* Ba2YAg5S6 (C2/m): r2SCAN meta-GGA volume 23.3 Å³/atom
* α-Al2O3 (R-3c): G0W0 from r2SCAN calculated excess of the least direct gap over the band gap by G0W0, before the exciton 0.00 eV
* SiTeS (C2/m): an independent-particle absorption spectrum (r2SCAN+rVV10, shifted to HSE06's gap) calculated height of the onset of absorption above the band gap 0.50 eV, birefringence at 589 nm 0.612, refractive index at 589 nm 2.65
* ScZr5N6 (C2/m): r2SCAN meta-GGA net moment 0.00 μB/atom
* Sr2PtZn3 (Fmmm): r2SCAN meta-GGA energy of formation -0.50 eV/atom
* RhPd3Bi8 (P2/m): r2SCAN with the coupling to phonons Sommerfeld coefficient γ in r2SCAN 18.31 mJ/(mol K²)
* Th2Au3Al4Si2 (Cmmm), (170)-oriented surface: r2SCAN meta-GGA work function 4.00 eV
* LaAuO3 (Pbcm): HSE06 hybrid DFT net moment 0.00 μB/atom
* Zn3BeTe4 (P-43m): HSE06 hybrid DFT calculated band gap 2.77 eV
* AgMg2AlTe4 (I-4): G0W0 with spin-orbit coupling calculated band gap 2.84 eV
* Li2HgSnTe4 (I-42m): r2SCAN+rVV10 shear modulus 11 GPa, Young's modulus 29 GPa
* La6Rh3Pd (R3): r2SCAN meta-GGA net moment 0.00 μB/atom
* PrFeGe3 (I4mm): r2SCAN meta-GGA energy of formation -0.40 eV/atom
* Cd3BeS4 (I-42m): QSGW with the vertex band gap by QSGW with the vertex 3.28 eV, least direct gap by QSGW with the vertex 3.28 eV
* Si2ON2 (Cmc21): the Bethe-Salpeter equation (on r2SCAN's bands) binding energy of the lowest singlet exciton by the Bethe-Salpeter equation 0.573 eV, height of the lowest singlet exciton above the lowest triplet 139.8 meV, best-polarised oscillator strength of the first bright exciton 0.5 per nm³, total oscillator strength of the first bright exciton 0.16 per nm³, separation of the lowest singlet from the first that isn't dark 0.000 meV, height of the first bright exciton above the lowest singlet 0.000 meV
* D03 Fe3Ga, (110)-oriented surface: r2SCAN meta-GGA surface energy 1.87 J/m2
* K2MnS2 (Ibam): r2SCAN+rVV10 volume 26.1 Å³/atom; vs experiment: volume = 27.06 Å³/atom (diffraction)
* ordered Mg0.5Cd0.5Se (Pna21): r2SCAN+rVV10 bulk modulus 52 GPa
* YS2 (P21/c): HSE06 hybrid DFT calculated band gap 1.11 eV
* Ba2MgIr4Ge4 (Cmcm), gap: HSE06: an index that was given by hand (remark: with an index that was given by hand) mask's difference in best focus between two pitches 9.1 nm, thickness for an optical density of 3 at 193 nm 56 nm, contrast of the mask's dense lines 94.0 %, film's refractive index n at 193 nm 1.41, film's extinction coefficient k at 193 nm 1.95
* Th6N5 (C2/m), (021)-oriented surface: r2SCAN meta-GGA work function 2.70 eV
* Cu5Sn2Te7 (C2): r2SCAN meta-GGA volume 28.0 Å³/atom
* CaB2C2 (I4/mcm): HSE06 hybrid DFT calculated band gap 0.98 eV
* LiPtPb4 (I4/mcm): r2SCAN meta-GGA bulk modulus 50 GPa